Computed values

According to r2SCAN, rhombohedral Mo1 Nb1 Ta1 W5 (space group R3m) ((0001)-plane biaxial strain: -1.6%) has a strain normal to the (0001) plane of 1.676 %.
According to PBE, Pt2Ni6GeSi7 (space group Pm) has a density of states within about 0.4 eV of the Fermi level of 0.307 states/eV per atom.
According to PBEsol, orthorhombic N4 Nb1 Ti3 (space group Cmmm) has a density of states within about 0.2 eV of the Fermi level of 0.415 states/eV per atom, a shear modulus (Hill average) of 186.1 GPa, a Young's modulus (Hill average) of 465.0 GPa, a Poisson's ratio (Hill average) of 0.249, a longitudinal speed of sound in a polycrystal of 9.390 km/s and a transverse speed of sound in a polycrystal of 5.428 km/s.
According to PBE, cubic Al1 Ga1 O3 (space group Pm-3m) has a lowest optical phonon at the zone centre (negative if imaginary) of -294.6 cm⁻¹.
According to GW (G0W0 from PBE), rock-salt SrO (space group Fm-3m) has a calculated smallest direct gap of 5.091 eV. Measurements on SrO (Fm-3m) find a smallest direct gap of 5.79 eV (at X, at an unstated temperature, by optical measurements, on a single crystal).
At the MACE-MPA-0 (machine-learned potential) level, rhombohedral As4 Ga5 P2 Sb1 (space group R3) shows a formation energy of -0.24 eV/atom.
At the PBEsol level, AuBiS2 (space group P3m1) (on the lattice of AuBiSe2) shows a density of states within about 0.2 eV of the Fermi level of 0.241 states/eV per atom and a mean Fermi velocity of 3.881 10⁵ m/s.
At the PBEsol level, ε-iron monosilicide shows a volume of 10.7 Å³/atom.
At the PBEsol level, cubic ordered GaSb0.25As0.75 (space group P-43m) (in the In4SbAs3 lattice) shows a shear modulus (Hill average) of 26.94 GPa, a Young's modulus (Hill average) of 57.12 GPa, an elastic constant C11 of 52.07 GPa, an elastic constant C12 of 6.43 GPa, an elastic constant C44 of 30.09 GPa and a Poisson's ratio (Hill average) of 0.060.
According to PBE, tetragonal Ag3 Fe2 Ni3 (space group P4mm) has a density of 9.128 g/cm³, a mean distance to the nearest neighbour of 2.557 Å, a lattice constant a of 3.850 Å, a lattice constant c of 7.503 Å and a mean distance from the Ni site to its first shell of neighbours of 2.578 Å.
According to PBE, trigonal Cu1 Pd2 Sn1 (space group P3m1) (in the Ag2CuSn lattice) has a density of states within about 0.2 eV of the Fermi level of 0.540 states/eV per atom and a mean Fermi velocity of 5.164 10⁵ m/s.
According to PBEsol, orthorhombic Co3 Fe5 Ni2 (space group Cmmm) (biaxially strained by +2% in the (001) plane, cell otherwise fixed) (remark: doubtful) has an energy relative to the unstrained cell of 9.704 meV/atom.
According to PBEsol, orthorhombic ordered CrSe0.5Te0.5 (space group Pmn21) (under uniaxial strain of +1.6% in the [100] direction) has a lattice constant a of 3.865 Å, a lattice constant b of 6.145 Å, a lattice constant c of 6.516 Å, a density of 6.664 g/cm³, a mean distance to the nearest neighbour of 2.629 Å and a shortest distance from Se to its first shell of neighbours of 2.588 Å.
According to vdW-DF-cx, a two-dimensional (2D) nanosheet of ordered GaTe0.5Se0.5 (uniaxial strain ε_xx = +2%, x ∥ shortest lattice vector) (remark: doubtful) has an electron affinity of 4.22 eV.
At the PET-OMat-S (machine-learned potential) level, monoclinic Cu1 Ga1 O8 W2 (space group P2) (under uniaxial strain of -3% in the [100] direction) shows an energy relative to the unstrained cell of 4.849 meV/atom and a uniaxial stress, positive in tension of -4.584 GPa.
According to PBEsol, tetragonal Ir1 S6 Sr2 Ti1 (space group I4/m) has a density of states within about 0.2 eV of the Fermi level of 0.436 states/eV per atom.
According to r2SCAN, C15 Au2Bi has a density of states within about 0.2 eV of the Fermi level of 0.217 states/eV per atom.
According to PET-OMAD-S (machine-learned potential), orthorhombic ordered Hf0.5Ti0.5Ge (space group Pmma) (biaxially strained by +3% in the (001) plane, cell otherwise fixed) has an energy relative to the unstrained cell of 29.74 meV/atom and a mean in-plane stress, positive in tension of 8.591 GPa.
According to HSE06@PBE, a sheet of Mo2SSe3 (+3.2% uniaxial strain along a shortest lattice vector, other dimensions held) has a calculated smallest direct gap of 1.955 eV.
At the PET-OMat-S (machine-learned potential) level, tetragonal Fe3 Mn3 N2 Sn2 (space group P-4m2) ((100)-plane biaxial strain: +1.6%) shows a volume of 12.4 Å³/atom.
At the PBEsol level, monoclinic Ga1 Os2 P1 (space group P21) (in the Fe2GaP lattice) shows a calculated smallest direct gap of 0.288 eV.
According to PET-OMAD-S (machine-learned potential), orthorhombic Nb3 W3 Zn4 (space group Amm2) has a lowest optical phonon at the zone centre (negative if imaginary) of 58.29 cm⁻¹.
At the SevenNet-l3i5 (machine-learned potential) level, TiC2O6 (space group C222) shows a lowest optical phonon at the zone centre (negative if imaginary) of -85.72 cm⁻¹.
At the PBE level, CoCuSi4 (space group R-3m) (+4.5% biaxial strain in the (0001) plane, other dimensions held) shows a density of states within about 0.2 eV of the Fermi level of 0.331 states/eV per atom, an energy relative to the unstrained cell of 50.51 meV/atom and a mean in-plane stress, positive in tension of 11.45 GPa.
According to PBE, NaInO2 (space group R-3m) has a mean electron effective mass of 0.27 m_e.
At the PET-OMAD-S+D3(BJ) (machine-learned potential) level, trigonal Ga4 In4 S1 Se7 (space group P3m1) shows a formation energy of -0.47 eV/atom.
At the PBEsol level, InGaAlP3 (space group P3m1) (+2.25% biaxial strain in the (11-20) plane, other dimensions held) shows a mean distance to the nearest neighbour of 2.421 Å, a shortest distance from Ga to its first shell of neighbours of 2.388 Å and a longest distance from Ga to its first shell of neighbours of 2.452 Å.
According to HSEsol, a sheet of Sc2PCl2I (+3% biaxial strain in its plane) has an electron affinity of 3.20 eV.
According to LDA, rhombohedral C1 N1 Nb1 Ti1 (space group R3m) (applied [1-100]–[0001] shear of +1.12%) has a density of states within about 0.2 eV of the Fermi level of 0.333 states/eV per atom, an energy relative to the unstrained cell of 0.890 meV/atom and a shear stress of 2.532 GPa.
At the PBE+D3(BJ) level, wurtzite gallium(III) antimonide shows a volume of 28.7 Å³/atom.
At the PBEsol level, PbSn (space group P3m1) (on the lattice of PbGe) shows a calculated band gap of 0.00 eV.
At the r2SCAN level, orthorhombic Hf3 N5 Ti1 Zr1 (space group Imm2) (applied [010]–[100] shear of +6.75%) shows a density of states within about 0.2 eV of the Fermi level of 0.332 states/eV per atom.